First-principles data

antifluorite diberyllium boride (Fm-3m, cubic); vdW-DF3-opt2; elastic stiffness constant C33: 264 GPa; elastic stiffness constant C44: 137 GPa; elastic stiffness constant C66: 137 GPa
hexagonal SrIn2As2 (P63/mmc, hexagonal); PBE0; elastic stiffness constant C33: 95.6 GPa; elastic stiffness constant C44: 31.5 GPa; elastic stiffness constant C66: 35.4 GPa
rock-salt EuTe (Fm-3m); PBE0; elastic stiffness constant C33: 85.7 GPa; elastic stiffness constant C44: 16.2 GPa; elastic stiffness constant C66: 16.2 GPa [experiment: C44 = 16.3 GPa (single crystal, 77.6 K, ultrasonic velocities)]
CoF2 (P42/mnm); r²SCAN+rVV10; elastic stiffness constant C33: 215 GPa; elastic stiffness constant C44: 37.2 GPa; elastic stiffness constant C66: 95.4 GPa
L12 ZrRh3 (Pm-3m, cubic); BLYP; elastic stiffness constant C33: 277 GPa; elastic stiffness constant C44: 114 GPa; elastic stiffness constant C66: 114 GPa
sillenite-type bismuth silicon oxide; optB88-vdW; elastic stiffness constant C33: 125 GPa; elastic stiffness constant C44: 25.5 GPa; elastic stiffness constant C66: 25.5 GPa [experiment: C44 = 24.7 GPa (cubic, single crystal, 298 K)]
monoclinic hexavanadium tridecaoxide (V6O13) (C2/m, monoclinic); BLYP; elastic stiffness constant C33: 120 GPa; elastic stiffness constant C44: 57.3 GPa; elastic stiffness constant C66: 53.2 GPa
Ca3Ga3TaSi2O14 (P321); revTPSS; elastic stiffness constant C33: 218 GPa; elastic stiffness constant C44: 27.1 GPa; elastic stiffness constant C66: 37.0 GPa [experiment: C33 = 218.3 GPa (4.2 K, ultrasonic pulse-echo), C44 = 39.02 GPa (4.2 K, ultrasonic pulse-echo), C66 = 44.2 GPa (langasite type, single crystal, 298 K, resonance-antiresonance)]
CaZn2 (Imma); r²SCANh; elastic stiffness constant C33: 74.6 GPa; elastic stiffness constant C44: 23.7 GPa; elastic stiffness constant C66: 19.2 GPa
skutterudite cobalt triarsenide (Im-3, cubic); HSEsol; elastic stiffness constant C33: 301 GPa; elastic stiffness constant C44: 97.7 GPa; elastic stiffness constant C66: 97.7 GPa
half-Heusler HfNiSn (F-43m); OFR2; elastic stiffness constant C33: 263 GPa; elastic stiffness constant C44: 80.1 GPa; elastic stiffness constant C66: 80.1 GPa
titanium tin carbide MAX phase; r²SCAN+D4; elastic stiffness constant C33: 286 GPa; elastic stiffness constant C44: 105 GPa; elastic stiffness constant C66: 98.9 GPa